Simulation summary

Crystal	Symmetry	Case	Method	Calculated bandgap energy [eV]	observed
monoclinic Ni3PdTi3P4	Pm, no. 6	-	HSE	0.0	-
(100) tetragonal Sn3PdBa surface	I4mm, no. 107	slab thickness = 4.9 Å	HSE	0.0	-
(11-20) rhombohedral Al2In3PSb4 surface	R3m, no. 160	slab thickness = 8.8 Å	HSE	1.5	-
(11-20) trigonal Mg5CaP4 surface	P-3m1, no. 164	slab thickness = 4.2 Å	HSE12s	2.0	-
tetragonal HfSc4Mg3	P4/mmm, no. 123	-	r²SCAN+SOC	0.0	-
triclinic Zn4AsP7	P1, no. 1	-	B1WC	2.1	-
KSrBr3	Cmcm	(100) surface, 8.8 Å film	r²SCAN	4.2	-
TeS2	C2	sheet, 4 layers	TASK	2.3	-
monoclinic Cd3SeTe2	Cc, no. 9	-	HISS	1.7	-
(001) orthorhombic SnRu6Hf5 surface	Immm, no. 71	slab thickness = 13.6 Å	HSE	0.0	-
orthorhombic Sn2V5TiO2	Amm2, no. 38	-	optPBE-vdW	0.0	-
triclinic Ga2Ni3Ba	P-1, no. 2	-	HSEsol	0.0	-
monoclinic Bi4Li4SeS3	Cm, no. 8	-	SOGGA	0.0	-
(101) scheelite hafnium germanate surface	-	slab thickness = 4.4 Å	r²SCAN	4.1	-
YBiV2O8	I-4m2	-	revTPSS	2.7	Bi0.5Y0.5VO4 (alloy, I41/amd): band gap 2.7 eV (diffuse reflectance onset)
orthorhombic Zr2TeSe	Pmc21, no. 26	-	HSE	0.0	-